First-principles data

baddeleyite (zirconia), +1.5% isotropic strain within the (001) plane by DFT (PBE) => unit-cell parameter a 5.270 Å, b-axis length 5.323 Å, c-axis lattice parameter 5.320 Å, ρ 5.575 g/cc, average nearest-neighbour interatomic distance 2.119 Å, shortest Zr–neighbor distance in the first coordination shell 2.086 Å; vs measured: ZrO2 (P21/c): a = 5.148, b = 5.203, c = 5.316 Å (on the paper's own axes); unstrained ZrO2 (monoclinic, P21/c): density = 5.83 g/cm³ (theoretical (fully dense))
Pt2Ni2SiGe3 (space group Pm), +0.5% uniaxial strain along [001] by DFT (PBEsol) => unit-cell parameter a 5.374 Å, b-axis length 3.557 Å, c-axis lattice parameter 6.014 Å, ρ 10.88 g/cc, average nearest-neighbour interatomic distance 2.374 Å, shortest Pt–neighbor distance in the first coordination shell 2.409 Å
trigonal GaAlNP (space group P3m1), +2.4% [112̄0] uniaxial strain by DFT (PBEsol) => unit-cell parameter a 3.496 Å, c-axis lattice parameter 5.796 Å, ρ 3.773 g/cc, average nearest-neighbour interatomic distance 2.030 Å, shortest Ga–neighbor distance in the first coordination shell 2.076 Å, distance from gallium to the furthest atom in its first coordination sphere 2.339 Å
trigonal In₃GaTe₂Se₂ (space group P3m1) by PBE+D3(BJ) => unit-cell parameter a 4.130 Å, c-axis lattice parameter 16.75 Å, ρ 5.553 g/cc, average nearest-neighbour interatomic distance 2.686 Å, shortest Ga–neighbor distance in the first coordination shell 2.617 Å, distance from gallium to the furthest atom in its first coordination sphere 2.695 Å
monoclinic Li₃CoAs₂O₈ (space group P2₁/c) by PBE+U => unit-cell parameter a 4.904 Å, b-axis length 9.512 Å, c-axis lattice parameter 7.956 Å, conventional unit cell angle β 123.2 °
tetragonal hafnium oxide, at p = 8 GPa by DFT (PBE) => unit-cell parameter a 3.552 Å, c-axis lattice parameter 5.123 Å, ρ 10.81 g/cc, average nearest-neighbour interatomic distance 2.061 Å, shortest Hf–neighbor distance in the first coordination shell 2.061 Å, distance from hafnium to the furthest atom in its first coordination sphere 2.061 Å; vs measured: HfO2 (phase not stated) at ambient pressure: density = 10.108 g/cm³ (X-ray diffraction)
orthorhombic CoNiSi₂ (space group Pmn2₁), -2% isotropic strain within the (100) plane by DFT (PBE) => unit-cell parameter a 3.274 Å, b-axis length 5.117 Å, c-axis lattice parameter 5.685 Å, ρ 6.060 g/cc, average nearest-neighbour interatomic distance 2.272 Å, shortest Co–neighbor distance in the first coordination shell 2.286 Å
hexagonal Mg₃BiPAs₂ (space group P6̄m2) by r2SCAN meta-GGA => unit-cell parameter a 4.677 Å, c-axis lattice parameter 10.90 Å, ρ 3.720 g/cc, average nearest-neighbour interatomic distance 2.557 Å